Computed values

cubic CdHfF6 (Fm-3m); hybrid DFT (HSE06); computed band-gap energy 8.06 eV
tetragonal CaVNO2 (I4/mcm); PBEsol+DMFT; largest screened d-shell local moment in the paramagnetic phase 0.041 μB; maximum instantaneous local moment of a d shell 1.517 μB
orthorhombic HgSbTe2 (Amm2); r²SCAN+rVV10; N(E) within ~0.2 eV of E_F 0.403 states/eV per atom; Fermi velocity averaged over the Fermi surface 8.078 10⁵ m/s
NbW2Pt2Al4 (C222), at 4 GPa; DFT-PBEsol (remark: doubtful: the average over energy may be far from the value at the Fermi level itself, and can even change the other way); N(E) within ~0.2 eV of E_F 0.704 states/eV per atom
MnMoFe2As4 (Pm); PET-OMat-S (machine-learned potential); lowest Γ-point phonon frequency excluding acoustic modes (imaginary reported as negative) 114.3 1/cm
tetragonal NbAs (I41md); HSEsol; mean atomic volume 16.9 Å³ per atom; vs lab value: volume 17.39 Å³/atom (diffraction)
monoclinic Nb2WSiGe5 (C2); DFT (LDA); computed band-gap energy 0.00 eV
rhombohedral BaSrRhGe (R3m); DFT (r2SCAN); formation energy per atom -0.57 eV atom⁻¹
rhombohedral Cu5Ge (R32), +0.75% uniaxial strain along [11-20]; DFT (r2SCAN); a 4.450 angstrom; c-axis lattice parameter 12.56 angstrom; ρ 8.979 g cm⁻³; average nearest-neighbor distance 2.559 angstrom; shortest Cu–neighbor distance in the first coordination shell 2.554 angstrom; largest Cu–ligand distance in the first coordination shell 2.589 angstrom
Pb7STe6 (R-3m), at 2 GPa; DFT (r2SCAN); mean atomic volume 32.2 Å³ per atom
tetragonal V3CrC4 (P4/mmm); MACE-MPA-0 (machine-learned potential); single-crystal elastic constant C44 160.1 GPa; ν_H 0.262; polycrystalline longitudinal sound velocity 9.879 km/s; polycrystalline transverse sound velocity 5.609 km/s; θ_D^el 900.1 K
tetragonal Sc5Au3 (P4/mmm); DFT (r2SCAN); compression modulus 85 GPa
Li3AgLu4S8 (P-3m1); DFT (r2SCAN); onset of the high-absorption region (α ≥ 10/μm) 2.961 eV; reflectance at 589 nm 22.33 %; n(589 nm) 2.788; optical extinction coefficient at a wavelength of 589 nm 0.090; n(193 nm) 2.663; optical extinction coefficient at a wavelength of 193 nm 1.386
CTe2 (Pbcn); rev-vdW-DF2; computed band-gap energy 0.82 eV
tetragonal Pd4CoNi4 (I4/mmm); hybrid DFT (HSE06); N(E) within ~0.2 eV of E_F 0.286 states/eV per atom; spin polarization around the Fermi energy -28.76 %; maximum spin magnetic moment on a single atom 2.365 μB
Lu4ZrAg5 (P4/mmm), on the lattice of Sc4ZrAg5; DFT-PBEsol; computed band-gap energy 0.00 eV
tetragonal CsTlLi2Br4 (I-42m); DFT-PBEsol (remark: without LO-TO splitting); top zone-centre optical mode 254 1/cm
orthorhombic V5B6 (Cmmm), +1.2% biaxial strain in the (001) plane; DFT (r2SCAN); largest V–ligand distance in the first coordination shell 2.357 angstrom; strain perpendicular to the (001) plane -0.634 %
tetragonal AlBN2 (P-4m2), +3% biaxial strain in the (110) plane, other dimensions held; DFT-PBEsol; lowest Γ-point phonon frequency excluding acoustic modes (imaginary reported as negative) 228.7 1/cm; average high-frequency dielectric constant 4.932; polarization-averaged long-wavelength refractive index 2.221
orthorhombic Cu3AgO4 (Cmmm); MACE-MPA-0 (machine-learned potential); formation energy per atom -0.59 eV atom⁻¹
Ga3AlN3Sb (Pm); optB88-vdW; N(E) within ~0.2 eV of E_F 0.178 states/eV per atom
hexagonal Ti4HfSiN2 (P-6m2); HSE12s; N(E) within ~0.2 eV of E_F 0.503 states/eV per atom
monoclinic C7H6Cl4N2O2 (Cc), at 2 GPa; HSE06+D3; largest C–ligand distance in the first coordination shell 1.564 angstrom; volume change -11.11 %
CaNi2Sb2 (I4/mmm); hybrid DFT (HSE06); N(E) within ~0.2 eV of E_F 0.327 states/eV per atom
C7H6N4Se3 (P-1); r²SCAN+D3(BJ); formation energy per atom 0.12 eV atom⁻¹
orthorhombic B5Al3PSb7 (Pmm2); PET-OMAD-S (machine-learned potential); formation energy per atom 0.26 eV atom⁻¹
rhombohedral CS14 (R-3m), at 1.5 GPa; HSE06+D3(BJ) (remark: doubtful); CBM effective mass 1.38 mₑ
tetragonal MnPtNi2 (P4/mmm); PBEsol+SOC; magnetic moment 1.11 μB/atom
C6H12Se2 (P-1), at 0.5 GPa; M08-HX; computed band-gap energy 5.07 eV
trigonal TlInBiH (P3m1); rev-vdW-DF2; computed E_g^dir 0.750 eV
orthorhombic In4GaB2Sb7 (Imm2); DFT-PBEsol; mean atomic volume 28.1 Å³ per atom
LaZrN2 (P4/mmm); r²SCAN+rVV10; mean atomic volume 15.1 Å³ per atom